Task: estimate the r²SCAN result for RhCuF6 (space group R-3, rhombohedral).
Answer: band gap pressure coefficient 9.7 meV/GPa, calculated bandgap volume deformation potential αV -0.50 eV, calculated direct band gap deformation potential ∂Eg,dir/∂ln V -0.50 eV, relative change in magnetic moment per unit volumetric strain, (dM/M)/(dV/V) 0.03 and bulk modulus B 50.9 GPa

Q: What does r²SCAN give for Li2O (space group Fm-3m)?
A: The band gap pressure coefficient is 24.6 meV/GPa, the calculated bandgap volume deformation potential αV is -2.14 eV, the calculated direct band gap deformation potential ∂Eg,dir/∂ln V is -7.94 eV and the bulk modulus B is 87.2 GPa.
In experiments on it, the bulk modulus is 75 GPa (antifluorite (alpha), powder XRD under pressure).